Computed values

crystal & space group & system & theory & remark & result & measured \\
\hline
In$_5$GaTe$_2$Se$_4$ & - & sheet, isotropic in-plane strain of +3% & PBE & - & calculated direct gap E$_g$,dir 1.153 eV & - \\
AlB3Sb4 & P-6m2 & - & PBE+D3(BJ) & - & mass density 5.071 g cm⁻³; mean nearest-neighbor separation 2.321 angstrom; lattice constant a 3.990 angstrom; length of lattice vector c 12.98 angstrom; mean distance d$_{avg}$ of the 3 nearest atoms from the Sb site 2.321 angstrom & - \\
Ta3Nb4N7 & I4mm & - & PBE & - & cell volume per atom 10.8 Å^3/atom & - \\
1T-nickel ditelluride & P-3m1, #164 & - & optB88-vdW & - & cell volume per atom 23.6 Å^3/atom & volume = 22.94 Å³/atom (diffraction) \\
ordered PdGe$_{0.25}$Si$_{0.75}$ & Pm, #6 & -3% biaxial strain in (010), no Poisson relaxation & RPBE & - & D(E) averaged from about 0.2 eV below to about 0.2 eV above E$_F$ 0.221 states/eV per atom & - \\
Na3As & P63/mmc & - & PET-OMat-S (machine-learned potential) & - & cell volume per atom 25.5 Å^3/atom & volume = 25.17 Å³/atom (diffraction) \\
alpha-GaPO4 & P3121 & +3% shear strain between [1-100] and [0001] & r²SCANh & doubtful: it includes the strain energy of another functional's geometry & strain energy 1.538 meV/atom & - \\
NaTmO2 & I41/amd & -3% biaxial strain in the (001) plane & MACE-MPA-0 (machine-learned potential) & - & strain energy 18.23 meV/atom; ⟨σ$_∥$⟩ (tension positive) -7.445 GPa & - \\
δ-tungsten mononitride & - & under uniaxial strain of +1.6% in the [1-100] direction & PBE & - & D(E) averaged from about 0.2 eV below to about 0.2 eV above E$_F$ 0.523 states/eV per atom; average v$_F$ 6.902 10⁵ m/s; strain energy 4.049 meV/atom; uniaxial stress (tension positive) 7.992 GPa & - \\
Cs3La3Si2Cl4 & Cc & - & PBE & - & reciprocal of the direction-averaged inverse hole effective mass 2.195 m_0; G$_{VRH}$ 7.21 GPa; Young's modulus (Voigt–Reuss–Hill average) 19.04 GPa & - \\
Zn$_4$SbB$_3$O$_{10}$ & Cm, #8 & - & PBE+D4 & - & calculated energy band gap 2.32 eV & - \\
tin dioxide (SnO$_2$) & C222$_1$, #20 & - & r2SCAN & - & cell volume per atom 22.7 Å^3/atom & SnO2 (P42/mnm): volume = 11.97 Å³/atom (diffraction) \\